* B2 CsCl, +1.5% isotropic strain within the (111) plane: PBE (remark: without LO-TO splitting) highest phonon wavenumber at q = 0 (without LO–TO splitting) 82 cm^-1 [experimental value: CsCl (Pm-3m): highest zone-centre phonon 101 cm⁻¹ (film, far-infrared transmission)]
* LiScFe2O4 [P4/mmm]: PET-OMat-S (machine-learned potential) (remark: without LO-TO splitting) highest phonon wavenumber at q = 0 (without LO–TO splitting) 646 cm^-1
* ordered Sc0.6Al0.2Ga0.2N [Imm2], +2.25% isotropic strain within the (010) plane: r2SCAN (remark: without LO-TO splitting) highest phonon wavenumber at q = 0 (without LO–TO splitting) 656 cm^-1
* ordered Mg0.25Cd0.5Zn0.25Se [Cm]: PET-OMat-S (machine-learned potential) (remark: without LO-TO splitting) highest phonon wavenumber at q = 0 (without LO–TO splitting) 273 cm^-1
* RuCo2MnNi4 [P-4m2]: PET-OMat-S (machine-learned potential) (remark: without LO-TO splitting) highest phonon wavenumber at q = 0 (without LO–TO splitting) 266 cm^-1
* Ba2TiPbO6 [Amm2]: SevenNet-l3i5 (machine-learned potential) (remark: without LO-TO splitting) highest phonon wavenumber at q = 0 (without LO–TO splitting) 658 cm^-1
* Mn2HgSn [Pmmm]: PET-OMat-S (machine-learned potential) (remark: not the ground state; without LO-TO splitting) highest phonon wavenumber at q = 0 (without LO–TO splitting) 188 cm^-1
* TaZrW2 [P2/m]: SevenNet-0 (machine-learned potential) (remark: without LO-TO splitting) highest phonon wavenumber at q = 0 (without LO–TO splitting) 202 cm^-1
* KAlMo2O8 [P-3m1], pressurized to 4.5 GPa: PBEsol (remark: without LO-TO splitting) highest phonon wavenumber at q = 0 (without LO–TO splitting) 1032 cm^-1 [experimental value: KAlMo2O8 (P-3m1) at ambient pressure: highest zone-centre phonon 1003 cm⁻¹ (powder, 295 K, Raman spectroscopy)]
* BAlNSb [Pmc21]: PBEsol (remark: without LO-TO splitting) highest phonon wavenumber at q = 0 (without LO–TO splitting) 993 cm^-1
* BeF2 [P6222]: PBEsol (remark: without LO-TO splitting) highest phonon wavenumber at q = 0 (without LO–TO splitting) 870 cm^-1
* CoPtNi [P3m1]: SevenNet-0 (machine-learned potential) (remark: without LO-TO splitting) highest phonon wavenumber at q = 0 (without LO–TO splitting) 260 cm^-1
* gamma-CuI [F-43m]: PBEsol (remark: without LO-TO splitting) highest phonon wavenumber at q = 0 (without LO–TO splitting) 146 cm^-1 [experimental value: highest zone-centre phonon 133.3 cm⁻¹ (zinc blende (gamma), single crystal, 10 K, first-order Raman scattering)]
* RuAl2 [I4/mmm], -1% isotropic strain within the (001) plane: optB88-vdW (remark: without LO-TO splitting) highest phonon wavenumber at q = 0 (without LO–TO splitting) 444 cm^-1
* LiZrPt2 [Fm-3m], pressurized to 6 GPa: PET-OMAD-S (machine-learned potential) (remark: without LO-TO splitting) highest phonon wavenumber at q = 0 (without LO–TO splitting) 398 cm^-1
* TiAsCl [P3m1], +1% biaxial strain in the (0001) plane: PBE+D3(BJ) (remark: without LO-TO splitting) highest phonon wavenumber at q = 0 (without LO–TO splitting) 317 cm^-1